1. monoclinic AgKO<sub>2</sub> (C2/c): DFT-HSE06 computed smallest direct gap 3.301 eV
2. tetragonal RbAg2H2F (I4/mmm, no. 139), with the lattice vectors of RbK2H2F: optB88-vdW computed smallest direct gap 1.907 eV
3. rhombohedral BiNa<sub>2</sub>O<sub>6</sub>Ta (R3), under biaxial strain of +1.6% in the (0001) plane, other dimensions fixed: rev-vdW-DF2 computed smallest direct gap 1.396 eV
4. orthorhombic ClGeH<sub>3</sub> (Cmc2<sub>1</sub>), 6 GPa: HSE06+D3 computed smallest direct gap 5.988 eV
5. triclinic F<sub>5</sub>InSr (P-1): HISS computed smallest direct gap 6.858 eV
6. orthorhombic AlAsGa<sub>4</sub>P<sub>4</sub> (Imm2): TPSSh computed smallest direct gap 2.075 eV
7. Mg2SSe (I-42d): DFT-PBEsol computed smallest direct gap 2.824 eV
8. cubic Ba<sub>2</sub>BiO<sub>6</sub>Ta (Fm-3m): WC computed smallest direct gap 2.588 eV [experiment: Ba2BiO6Ta (R-3): band gap = 3.2 eV (film, 40 nm, optical absorption)]
9. orthorhombic AsGaIn<sub>3</sub>P<sub>3</sub> (Amm2): HISS+SOC computed smallest direct gap 1.604 eV
10. cubic H<sub>6</sub>RuSr<sub>2</sub> (Fm-3m), under biaxial strain of +3% in the (001) plane, other dimensions fixed: DFT-HSE06 computed smallest direct gap 3.603 eV
11. tetragonal SnSr<sub>4</sub>Te<sub>5</sub> (I4/mmm): DFT-PBEsol computed smallest direct gap 0.820 eV
12. rhombohedral F<sub>6</sub>GaTl (R-3): RS-DDH+SOC computed smallest direct gap 7.100 eV
13. rhombohedral Al<sub>2</sub>B<sub>2</sub>GaN<sub>5</sub> (R3m): CAM-B3LYP computed smallest direct gap 8.263 eV
14. tetragonal ordered Hf<sub>0.5</sub>Zr<sub>0.5</sub>O<sub>2</sub> (I-4m2), under biaxial strain of +1.5% in the (001) plane, other dimensions fixed: vdW-DF-C09 computed smallest direct gap 4.021 eV
15. rhombohedral ordered Cd<sub>0.75</sub>Hg<sub>0.25</sub>Se (R3m): DFT-HSE06 computed smallest direct gap 0.867 eV
16. BeZn3Te4 (P-43m), +0.75% biaxial strain in the (111) plane: DFT-HSE06 computed smallest direct gap 2.615 eV
17. trigonal HfSSe (P3m1), under biaxial strain of -4.5% in the (0001) plane: evGW@r2SCAN computed smallest direct gap 2.268 eV
18. 1T-PtS<sub>2</sub>: r2SCAN+D3(BJ) computed smallest direct gap 1.030 eV
19. cubic AlLiPtTi (F-43m): DFT-PBEsol computed smallest direct gap 1.496 eV
20. cubic Hf3N4 (I-43d): DFT (LDA) computed smallest direct gap 1.073 eV [experiment: band gap = 1.8 eV (cubic Th3P4 type, nearly direct; spectroscopy combined with theory, soft X-ray spectroscopy)]
21. tetragonal AsLaO<sub>4</sub> (I4<sub>1</sub>/amd), same cell size and shape as LaVO<sub>4</sub>: DFT-HSE06 computed smallest direct gap 6.067 eV
22. half-Heusler HfRhSb (F-43m): DD-PBE0 computed smallest direct gap 1.920 eV
23. tetragonal GeMgN<sub>2</sub> (I-42d): M06-SX computed smallest direct gap 4.420 eV [experiment: GeMgN2 (Pna21): band gap = 4.28 eV (film, optical transmittance)]
24. 3R-MoSSe (R3m), at 4 GPa: DD-RSH-CAM computed smallest direct gap 2.065 eV
25. cubic CaMgSn (F-43m): DD-r2SCANH computed smallest direct gap 1.868 eV
26. orthorhombic GeO<sub>5</sub>Y<sub>2</sub> (Cmc2<sub>1</sub>): DFT-HSE06 computed smallest direct gap 4.016 eV
27. tetragonal KNbSe<sub>4</sub>Tl<sub>2</sub> (I-42m): DFT-HSE06 computed smallest direct gap 2.680 eV
28. monoclinic AuS<sub>2</sub>Sb (Pm): HSE06+D3 computed smallest direct gap 1.656 eV
29. orthorhombic InLaN<sub>3</sub>Sc (Imm2): DFT-HSE06 computed smallest direct gap 1.482 eV
30. tetragonal LiNaRb<sub>2</sub>Te<sub>2</sub> (P-4m2): DSH computed smallest direct gap 3.825 eV
31. orthorhombic ordered Sc<sub>0.75</sub>In<sub>0.25</sub>N (Pmmm), under biaxial strain of +2.4% in the (010) plane: DFT-HSE06 computed smallest direct gap 1.761 eV
32. Ba2Mg2As2O (I4/mmm): r2SCAN0 computed smallest direct gap 1.919 eV